Computed values

With r2SCAN, we obtain for Be2B2O5 in Fdd2, orthorhombic a flatness of the equilibrium crystal shape of 4.35, an area fraction of the dominant facet family in the Wulff shape of 70 %, an average surface energy of the equilibrium crystal shape of 0.35 J/m^2 and a formation energy of a 5 nm nanoparticle of -2.628 eV atom⁻¹.

With r2SCAN, we obtain for the MgPt4P(001) surface in P4/mmm, tetragonal a specific surface energy of 0.13 J/m^2.

Calculations on Sr9Lu3ScGa2O18 in P-3, trigonal with PBEsol ΔSCF, scaled to measurement yield an estimated lowest 4f→5d absorption energy of Ce³⁺ of 2.05 eV.

With r2SCAN, we obtain for BaNiC2 in P4/mmm, tetragonal a net spin moment of 0.00 Bohr magnetons per atom.

With r2SCAN, we obtain for NaCo12Ni8InGaB6 in F-43m, cubic a max. atomic moment of 1.64 Bohr magnetons, a saturation magnetization of 0.81 T, a magnitude of the spin polarisation P at the Fermi energy of 44 % and a FM stabilisation energy against the most favourable competing order of 41 meV per magnetic atom.

With r2SCAN, we obtain for the (11-20) surface of ScNbFe3Ni in R3m a specific surface energy of 2.32 J/m^2.

Calculations on SrBeSi2S6 in I4/mcm, tetragonal with r²SCAN+rVV10 yield a net spin moment of 0.00 Bohr magnetons per atom.

With r2SCAN, we obtain for the (102) surface of BaV2WO6 in Amm2 (remark: may be polar) a specific surface energy of 1.60 J/m^2.

Calculations on NbPtAl in F-43m, cubic (temperature: 300, doping: 20) with r2SCAN yield a Fermi surface complexity factor at 300 K for an electron concentration of 10²⁰ cm⁻³ of 3.3, a best-to-worst-axis S²σ ratio at 300 K, at the electron concentration that maximises the best-axis S²σ of 1.0, a p-type Nv*K* at 300 K and a carrier density of 10²⁰ cm⁻³ of 7.1 and a best-to-worst-axis S²σ ratio at 300 K, at the hole concentration that maximizes the best-axis S²σ of 1.0.

With r2SCAN, we obtain for CaThN2 in R-3m, rhombohedral a ΔEf of -1.63 eV atom⁻¹.

With HSE06 with spin-orbit coupling where it matters, at 300 K, we obtain for ZnAl2Te4 in I-42m (carriers: holes) a hole density-of-states effective mass (HSE06) of 0.46 mₑ.

With r²SCAN+rVV10, we obtain for NaSrSbSe3 in P1 a ΔEf of -1.27 eV atom⁻¹.

Calculations on Li3Ti3Mo4Si4N16 in P2/m, monoclinic with r2SCAN yield an average volume per atom of 9.9 Å3/atom.

With r²SCAN+rVV10, we obtain for the Sr3Cl2F4(120) surface in Amm2, orthorhombic (remark: perhaps lowered by a distortion) a specific surface energy of 0.63 J/m^2.

Calculations on Li5GeS2 in P-3m1, trigonal with HSE06 yield a computed electronic band gap of 1.41 eV.

With r2SCAN, we obtain for SrSnTe2 in P4/mmm, tetragonal a shear modulus G of 22 GPa and a Young's modulus E of 56 GPa.